At the r2SCAN+D3(BJ) level, Mo3S4Te2 (P3m1) (biaxially strained by -3% in the (0001) plane) shows a theoretical band gap of 0.00 eV. At the PBEsol+DMFT level, H2V2O5 (C2/m) (biaxially strained by -1.2% in the (001) plane) shows a largest persistent d-electron local moment in the paramagnet of 0.664 Bohr magnetons, a largest instantaneous d-electron local moment of 1.587 Bohr magnetons and a mass enhancement factor of 1.993. According to DFT (LDA), NbW2MoS8 (P3m1) has a theoretical band gap of 0.00 eV. At the PBEsol+U level, AlNaS2 (R-3m) shows a volume per atom of 21.2 Å³/atom. According to DFT-HSE06, Sn3Pb3Cd2S8 (Pmm2) (uniaxial strain ∥ [100]: +1.5%, transverse dimensions constant) has a theoretical lowest direct band-gap energy E_dir of 0.274 eV. At the optB88-vdW level, C10H6O6 (C2/c) shows a theoretical band gap of 2.34 eV. According to vdW-DF3-opt2, VAg2LiS3Se (Cm) has a volume per atom of 25.8 Å³/atom. At the DFT (LDA) level, Ba2SrGaO (P4/mmm) shows a K0 of 45 GPa. At the LAK level, PtRhScLi (F-43m) shows a DOS within ~0.2 eV of EF of 0.332 states/eV per atom and an average Fermi velocity of 8.022 10⁵ m/s. At the DFT-PBEsol level, CuErO3 (R-3c) (remark: not the ground state) shows a magnetic moment per atom of 0.60 μ_B/atom. At the DFT-r2SCAN level, Rb3TeO3F3 (R3) shows a crystal density of 4.272 g/cm3, an avg. NN distance rNN of 2.197 Å, an a-axis length of 6.508 Å and a mean first-shell distance at the Rb site of 3.064 Å. At the rev-vdW-DF2 level, AlAsSiS (P3m1) shows a formation energy from the elements of -0.53 eV per atom. According to DFT-r2SCAN, Y3ScO6 (R-3) (+0.75% biaxial strain in the (10-10) plane) has a hole effective mass mh* harmonically averaged over directions of 1.658 m_e, a strain energy of 1.173 meV per atom and an average in-plane stress (tensile positive) of 1.984 GPa. According to PBEsol0, ZrSrBaS4 (P21/m) (cell parameters taken from BaSrTiS4) has a theoretical lowest direct band-gap energy E_dir of 3.851 eV. According to DFT-r2SCAN, RuIrO4 (Cmmm) (+3% uniaxial strain along [010], other dimensions held) (remark: doubtful) has a strain energy of 13.73 meV per atom. At the DFT-PBEsol level, TiZrCN (P4mm) shows a volume per atom of 11.0 Å³/atom. At the DFT-PBEsol level, CaGeAs2O8 (C2/m) shows a theoretical lowest direct band-gap energy E_dir of 2.708 eV. According to DFT-PBEsol, In3Al2B3P8 (P222) (-1% biaxial strain in the (010) plane) has an average electron effective mass of 0.36 m_e. According to RPA@r2SCAN, PdCoB2 (Pmc21) (remark: doubtful: it includes the strain energy of another functional's geometry) has a formation energy from the elements of -0.03 eV per atom. At the DFT-PBEsol level, Cd3SnPbSe5 (R3m) shows a volume per atom of 24.3 Å³/atom. According to QSGW, PbSrTe2 (P4/mmm) has a theoretical band gap of 1.80 eV. At the SevenNet-0 (machine-learned potential) level, Pt6CoFe (I4/mmm) shows a formation energy from the elements of 0.02 eV per atom. According to rVV10, C6H4S4 (P21/c) (remark: doubtful) has an average electron effective mass of 1.49 m_e. According to DFT-HSE06, Ir2Ti4Si3Ge (Cm) (remark: doubtful: it includes the strain energy of another functional's geometry) has a ΔE relative to the Amm2 configuration of -0.799 meV per atom. According to DFT-PBEsol, Al3NiPt2 (P4/mmm) has a volume per atom of 13.5 Å³/atom. According to r2SCAN-L, CuFe2Sr3O8 (Pmmm) has a magnetic moment per atom of 0.53 μ_B/atom. According to PBEsol+D3(BJ), AgRbSiBr6 (P312) has a volume per atom of 31.4 Å³/atom. At the DFT-PBEsol level, AgW (Pm-3m) (remark: without LO-TO splitting) shows a highest phonon wavenumber at q = 0 (without LO–TO splitting) of 160 cm⁻¹. According to PET-MAD-S 1.6 (machine-learned potential), Ag3PSe4 (P-43m) (remark: without LO-TO splitting) has a highest phonon wavenumber at q = 0 (without LO–TO splitting) of 362 cm⁻¹. In experiments on Cu2La2O5 (Pbam), the volume is 12.44 Å³/atom (10 K, diffraction). At the DFT-PBEsol level, Cu2La2O5 (P42/m) shows a volume per atom of 13.3 Å³/atom. At the DFT-r2SCAN level, Ir2PtCoGe2Si6 (Pm) (-3% equibiaxial strain in (001), other strain components zero) shows a DOS within ~0.4 eV of EF of 0.245 states/eV per atom and an average in-plane stress (tensile positive) of -12.75 GPa. According to MACE-MPA-0 (machine-learned potential), GaTi2Mg (I-4m2) has a formation energy from the elements of -0.11 eV per atom.